DFT results

PBEsol run on KBiHf2O6 in Pmm2 finished: atomic volume = 14.1 Å³ per atom
PET-MAD-S 1.6+D3(BJ) (machine-learned potential) run on Ga4AlAs5 in Cm finished: atomic volume = 22.5 Å³ per atom
GFN1-xTB (tight binding) run on Sn2Ge3Si7 in Cm, -1.5% uniaxial strain parallel to [001] finished: atomic volume = 23.7 Å³ per atom
PBE+D3 run on trigonal Se, biaxially strained by -2.4% in the (10-10) plane finished: atomic volume = 25.3 Å³ per atom; vs expt.: unstrained Se (P3121): volume = 27.26 Å³/atom (diffraction)
PBE run on Fe6PbCSn3 in P6_3/mmc finished: atomic volume = 15.5 Å³ per atom
SevenNet-l3i5 (machine-learned potential) run on Ca3ZnF8 in Cmmm finished: atomic volume = 15.3 Å³ per atom
PET-OMat-S+D3(BJ) (machine-learned potential) run on MgZnSe2 in P3m1 finished: atomic volume = 24.3 Å³ per atom
PBE run on Ga3As2Sb in P3m1, +1% biaxial strain in the (0001) plane finished: atomic volume = 26.2 Å³ per atom
PET-OMat-S (machine-learned potential) run on MgY2Se4 in P-6m2 finished: atomic volume = 32.5 Å³ per atom
r2SCAN run on GeSiO4 in Cmmm finished: atomic volume = 8.5 Å³ per atom
PBE run on rock-salt VN in Fm-3m finished: atomic volume = 8.7 Å³ per atom; vs expt.: volume = 8.79 Å³/atom (diffraction)
rigid-ion Morse (force field) run on TiSiO4 in P-6m2, +1% uniaxial strain along [1-100] finished: atomic volume = 20.1 Å³ per atom
MACE-MPA-0 (machine-learned potential) run on Sn2PbSi in R3m, -2% uniaxial strain along [0001] finished: atomic volume = 32.5 Å³ per atom
PBE run on MoIrSiGe in Pmm2 finished: atomic volume = 14.3 Å³ per atom
SevenNet-l3i5 (machine-learned potential) run on Cd5ZnSSe5 in Pm, +3.6% uniaxial strain parallel to [010] finished: atomic volume = 28.4 Å³ per atom
SevenNet-0 (machine-learned potential) run on InAl4BN6 in P3m1 finished: atomic volume = 10.8 Å³ per atom